When TaNb2Se6H3 (Cm) is calculated with HSE06+D3, the theoretical density is 7.004 g cm⁻³, the average distance from each atom to its closest neighbor is 2.286 angstrom, the lattice parameter a is 5.874 angstrom, the lattice constant b is 10.17 angstrom, the c-axis lattice parameter is 6.975 angstrom and the conventional-cell β is 106.3 °. We ran DFT-r2SCAN on W2RuAl (Cmmm) and found that its theoretical density is 13.77 g cm⁻³, its average distance from each atom to its closest neighbor is 2.617 angstrom, its lattice parameter a is 5.234 angstrom, its lattice constant b is 8.287 angstrom, its c-axis lattice parameter is 2.757 angstrom and its mean Al-site bond distance (CN = 12) is 2.770 angstrom. We ran DFT-r2SCAN on ordered In0.8Ga0.2N (Imm2) and found that its theoretical density is 6.776 g cm⁻³, its average distance from each atom to its closest neighbor is 2.077 angstrom, its lattice parameter a is 3.453 angstrom, its lattice constant b is 17.36 angstrom, its c-axis lattice parameter is 4.897 angstrom and its mean N-site bond distance (CN = 4) is 2.123 angstrom. In the lab, CdP2 (I4122) shows a = 7.683, c = 4.46 Å (X-ray diffraction). In the lab, CdP2 (tetragonal) shows a density of 4.19 g/cm³. When CdP2 (I4122) is calculated with DFT-r2SCAN, the theoretical density is 4.304 g cm⁻³, the average distance from each atom to its closest neighbor is 2.344 angstrom, the lattice parameter a is 7.750 angstrom, the c-axis lattice parameter is 4.481 angstrom and the mean P-site bond distance (CN = 4) is 2.417 angstrom. When Hf2SiN4 (P-3m1) is calculated with DFT-r2SCAN, the theoretical density is 7.815 g cm⁻³, the average distance from each atom to its closest neighbor is 1.878 angstrom, the lattice parameter a is 3.523 angstrom, the c-axis lattice parameter is 8.720 angstrom and the mean Si-site bond distance (CN = 2) is 1.597 angstrom. When Cu3Au-type Ni3In (+1.2% [001] uniaxial strain) is calculated with DFT-r2SCAN, the theoretical density is 9.519 g cm⁻³, the average distance from each atom to its closest neighbor is 2.604 angstrom, the shortest center-to-vertex distance in the In coordination polyhedron is 2.604 angstrom, the maximum distance from In to its first-shell neighbors is 2.625 angstrom and the strain averaged over the two transverse directions is -0.452 %. We ran DFT-PBEsol on KLi2Bi (R-3m) and found that its theoretical density is 3.804 g cm⁻³, its average distance from each atom to its closest neighbor is 2.938 angstrom, its lattice parameter a is 4.821 angstrom, its c-axis lattice parameter is 17.05 angstrom and its mean Bi-site bond distance (CN = 6) is 2.820 angstrom. When Li4OI2 (I4/mmm) is calculated with DFT-PBEsol, the theoretical density is 3.951 g cm⁻³, the average distance from each atom to its closest neighbor is 2.206 angstrom, the lattice parameter a is 4.061 angstrom, the c-axis lattice parameter is 15.17 angstrom and the mean radius of the first coordination shell around the lithium site is 1.973 angstrom. When Cu6BSn2 (Fm-3m) is calculated with DFT-r2SCAN, the theoretical density is 8.513 g cm⁻³, the average distance from each atom to its closest neighbor is 2.227 angstrom, the lattice parameter a is 7.890 angstrom and the mean radius of the first coordination shell around the copper site is 2.066 angstrom. We ran DFT-r2SCAN on ZrWGe2Si2 (P4mm) and found that its theoretical density is 8.411 g cm⁻³, its average distance from each atom to its closest neighbor is 2.664 angstrom, its lattice parameter a is 3.293 angstrom, its c-axis lattice parameter is 8.675 angstrom and its mean Zr-site bond distance (CN = 10) is 2.893 angstrom. When ordered Ag2PbSTe1.5Se0.5 (P1) is calculated with DFT-PBEsol, the theoretical density is 6.474 g cm⁻³, the average distance from each atom to its closest neighbor is 2.568 angstrom, the lattice parameter a is 7.190 angstrom, the lattice constant b is 7.397 angstrom, the c-axis lattice parameter is 7.543 angstrom and the mean Pb-site bond distance (CN = 4) is 2.764 angstrom. We ran DFT-r2SCAN on GaInAsSb (Pmm2) and found that its theoretical density is 5.512 g cm⁻³, its average distance from each atom to its closest neighbor is 2.591 angstrom, its lattice parameter a is 4.301 angstrom, its lattice constant b is 4.339 angstrom, its c-axis lattice parameter is 6.154 angstrom and its mean In-site bond distance (CN = 4) is 2.721 angstrom. We ran DFT-r2SCAN on ScAu4Al (F-43m) and found that its theoretical density is 12.63 g cm⁻³, its average distance from each atom to its closest neighbor is 2.870 angstrom, its lattice parameter a is 7.676 angstrom and its mean Au-site bond distance (CN = 6) is 2.714 angstrom. When Y6PO12 (R-3) is calculated with DFT-r2SCAN, the theoretical density is 5.140 g cm⁻³, the average distance from each atom to its closest neighbor is 2.009 angstrom, the lattice parameter a is 9.611 angstrom, the c-axis lattice parameter is 9.164 angstrom and the mean P-site bond distance (CN = 6) is 1.749 angstrom. When YHSSe (P21/m) is calculated with DFT-r2SCAN, the theoretical density is 4.031 g cm⁻³, the average distance from each atom to its closest neighbor is 2.097 angstrom, the lattice parameter a is 5.631 angstrom, the lattice constant b is 4.239 angstrom, the c-axis lattice parameter is 7.353 angstrom and the conventional-cell β is 109.4 °. When Sn3PbCl8 (Cm) is calculated with DFT-r2SCAN, the theoretical density is 3.898 g cm⁻³, the average distance from each atom to its closest neighbor is 2.673 angstrom, the lattice parameter a is 11.36 angstrom, the lattice constant b is 8.518 angstrom, the c-axis lattice parameter is 7.980 angstrom and the conventional-cell β is 110.9 °. We ran DFT-r2SCAN on Ga4AsSb3 (Pmm2) and found that its theoretical density is 5.482 g cm⁻³, its average distance from each atom to its closest neighbor is 2.561 angstrom, its lattice parameter a is 4.261 angstrom, its lattice constant b is 8.524 angstrom, its c-axis lattice parameter is 5.996 angstrom and its mean Ga-site bond distance (CN = 4) is 2.607 angstrom. When CuInSi2O6 (R32) is calculated with DFT-r2SCAN, the theoretical density is 6.263 g cm⁻³, the average distance from each atom to its closest neighbor is 1.859 angstrom, the lattice parameter a is 4.963 angstrom, the c-axis lattice parameter is 12.33 angstrom and the average distance between Si and its 6 nearest neighbours is 1.809 angstrom. We ran DFT-r2SCAN on ScZrSi2Sb2 (P4mm) and found that its theoretical density is 5.877 g cm⁻³, its average distance from each atom to its closest neighbor is 2.813 angstrom, its lattice parameter a is 3.730 angstrom, its c-axis lattice parameter is 8.852 angstrom and its mean Sb-site bond distance (CN = 9) is 3.115 angstrom. When MgLu3N (Pm-3m) is calculated with DFT-r2SCAN, the theoretical density is 8.867 g cm⁻³, the average distance from each atom to its closest neighbor is 2.558 angstrom, the lattice parameter a is 4.725 angstrom and the mean Lu-site bond distance (CN = 2) is 2.362 angstrom. When NiPd3Ag (C2/c) is calculated with DFT-r2SCAN, the theoretical density is 10.97 g cm⁻³, the average distance from each atom to its closest neighbor is 2.671 angstrom, the lattice parameter a is 4.786 angstrom, the lattice constant b is 13.68 angstrom, the c-axis lattice parameter is 4.787 angstrom and the conventional-cell β is 110.2 °. When ScGa3Se4Te2 (C2) is calculated with DFT-PBEsol, the theoretical density is 5.540 g cm⁻³, the average distance from each atom to its closest neighbor is 2.576 angstrom, the lattice parameter a is 6.584 angstrom, the lattice constant b is 12.25 angstrom, the c-axis lattice parameter is 6.602 angstrom and the conventional-cell β is 111.8 °. We ran DFT-r2SCAN on Au2CdGeSe2Te2 (Fmm2) and found that its theoretical density is 7.148 g cm⁻³, its average distance from each atom to its closest neighbor is 2.566 angstrom, its lattice parameter a is 8.690 angstrom, its lattice constant b is 8.791 angstrom, its c-axis lattice parameter is 12.07 angstrom and its mean Au-site bond distance (CN = 4) is 2.660 angstrom. When BaTeSeS (Pmm2) is calculated with DFT-r2SCAN, the theoretical density is 5.154 g cm⁻³, the average distance from each atom to its closest neighbor is 2.876 angstrom, the average distance between Se and its 2 nearest neighbours is 2.755 angstrom and the average distance between S and its 2 nearest neighbours is 2.693 angstrom. When Al2In2NP3 (Cm) is calculated with DFT-r2SCAN, the theoretical density is 4.061 g cm⁻³, the average distance from each atom to its closest neighbor is 2.239 angstrom, the lattice parameter a is 12.93 angstrom, the lattice constant b is 3.777 angstrom, the c-axis lattice parameter is 6.661 angstrom and the conventional-cell β is 101.0 °. When HfWMo2Te8 (C2) is calculated with r2SCAN+rVV10, the theoretical density is 8.148 g cm⁻³, the average distance from each atom to its closest neighbor is 2.742 angstrom, the lattice parameter a is 7.253 angstrom, the lattice constant b is 12.48 angstrom, the c-axis lattice parameter is 7.326 angstrom and the conventional-cell β is 104.5 °. We ran DFT-PBEsol on ZnNiO2 (Pmmm) and found that its theoretical density is 7.030 g cm⁻³, its average distance from each atom to its closest neighbor is 2.096 angstrom, its lattice parameter a is 2.960 angstrom, its lattice constant b is 2.967 angstrom, its c-axis lattice parameter is 4.197 angstrom and its mean Zn-site bond distance (CN = 6) is 2.097 angstrom. When Sr2Bi2S5 (C2/m) is calculated with DFT-r2SCAN, the theoretical density is 4.861 g cm⁻³, the average distance from each atom to its closest neighbor is 2.811 angstrom, the lattice parameter a is 14.31 angstrom, the lattice constant b is 5.258 angstrom, the c-axis lattice parameter is 8.438 angstrom and the conventional-cell β is 125.8 °. When NiPbO3 (R-3) is calculated with DFT-r2SCAN (remark: doubtful: two programs disagree under PBEsol), the theoretical density is 6.827 g cm⁻³ and the c-axis lattice parameter is 21.98 angstrom. When Zr3CuZn2 (P4/mmm) is calculated with DFT-PBEsol, the theoretical density is 7.408 g cm⁻³, the average distance from each atom to its closest neighbor is 2.824 angstrom, the lattice parameter a is 3.236 angstrom, the c-axis lattice parameter is 10.02 angstrom and the mean Cu-site bond distance (CN = 8) is 2.802 angstrom. When BaAs2O4 (R-3m) is calculated with HSE06+D3, the theoretical density is 4.905 g cm⁻³, the average distance from each atom to its closest neighbor is 1.972 angstrom, the lattice parameter a is 3.742 angstrom, the c-axis lattice parameter is 29.41 angstrom and the mean radius of the first coordination shell around the arsenic site is 1.725 angstrom. We ran DFT-r2SCAN on Nb2MoRh (Fm-3m) and found that its theoretical density is 9.812 g cm⁻³, its average distance from each atom to its closest neighbor is 2.765 angstrom, its lattice parameter a is 6.386 angstrom and its mean Rh-site bond distance (CN = 8) is 2.765 angstrom.